Simulation summary

| formula | space group | case | theory | remark | calculated band gap [eV] | experiment |
|---|---|---|---|---|---|---|
| Ga | Cmce | +3.6% biaxial strain in the (100) plane | rSCAN | - | 0.00 | unstrained Ga (Cmce): band gap 0 eV (a metal, no gap) |
| Hg3Zn3S5Se | P3m1 | +2% biaxial strain in the (0001) plane, other dimensions held | WC | - | 0.00 | - |
| TaTiZrN3 | No. 156 | - | r2SCAN | - | 0.00 | - |
| ZrS2 | No. 164 | - | HSE06 | - | 1.42 | band gap 1.7 eV (1T) |
| hexagonal CdTe | - | - | HSE06@PBE | - | 1.48 | CdTe (wurtzite, P63mc): band gap 1.53 eV (nanostructure, micro-photoluminescence) |
| LaLi3 | No. 221 | - | SCAN | - | 0.00 | - |
| Ti2LuCsO6 | No. 38 | at 4.5 GPa | r2SCAN | - | 2.67 | - |
| HfLi4CO6 | No. 5 | at 16 GPa | PBEsol | - | 4.28 | - |
| Ti2HfSr3O9 | No. 65 | at 2 GPa | WC | - | 2.22 | - |
| ordered Hg0.5Zn0.5Al3 | No. 123 | +1.2% biaxial strain in the (110) plane | WC | - | 0.00 | - |
| Ti | Im-3m | at 6 GPa | PBEsol | - | 0.00 | Ti (β (bcc), Im-3m) at ambient pressure: band gap 0 eV (metallic, no gap) |
| Ni3PdGe2Si2 | No. 6 | +1.5% biaxial strain in the (010) plane, other dimensions held | AM05 | - | 0.00 | - |
| Mn3Nb3Li4Te2O16 | No. 8 | +2.4% uniaxial strain along [010] | HSE06 | not the ground state | 1.64 | - |
| TeMoO6 | No. 99 | - | rSCAN | - | 0.71 | - |
| MnCdSeTe | No. 8 | +1.5% uniaxial strain along [100] | HSE06 | - | 1.54 | - |
| γ-GaSe | No. 160 | +1.6% biaxial strain in the (0001) plane | HSE06@PBE | doubtful: the step to a band edge, which was taken from another method's bands, may not hold here | 0.86 | unstrained GaSe (R3m): band gap 2.0 eV |
| V2Ti2Si3Ge | No. 25 | - | PBE | - | 0.00 | - |
| Mo2TiN3 | No. 187 | - | RPBE | - | 0.00 | - |
| rutile-type ZrO2 | No. 136 | - | MS2 | - | 3.99 | ZrO2 (P21/c): band gap 5.3 eV |
| Hf2Nb4C3 | No. 12 | - | PBE | - | 0.00 | - |
| CoPd5Ge3 | No. 38 | - | r2SCAN+rVV10 | - | 0.00 | - |
| Sr3MgSi8 | R32 | - | r2SCAN | - | 0.00 | - |
| Ga5CoLu | No. 123 | -2% uniaxial strain along [001] | PBEsol | - | 0.00 | unstrained Ga5CoLu (P4/mmm): band gap 0 eV (a metal, no gap) |
| HfSSe | No. 156 | - | LDA | - | 0.31 | - |
| CaHCl | - | 2D sheet | PBE0@PBE | - | 5.92 | - |
| CdI2-type HfSe2 | - | - | rev-vdW-DF2 | - | 0.46 | band gap 1.22 eV (CdI2-type layered hexagonal, single crystal, 300 K, optical absorption) |
| W3MoS8 | - | sheet | PW91 | - | 1.73 | - |
| NiCo2RuSi8 | No. 160 | - | AM05 | - | 0.00 | - |
| SnTi3Se8 | - | 2D sheet, +2% biaxial strain in its plane | PW91 | - | 0.00 | - |
| B2 AuZn | Pm-3m | - | r2SCAN+rVV10 | - | 0.00 | band gap 0 eV (CsCl type, a metal, no gap) |
| Si5GeN8 | Pm | +0.75% biaxial strain in the (001) plane | HSE06@PBE | - | 5.32 | - |
| ordered Cs0.5K0.5 | No. 221 | -1% biaxial strain in the (001) plane | LAK | - | 0.00 | - |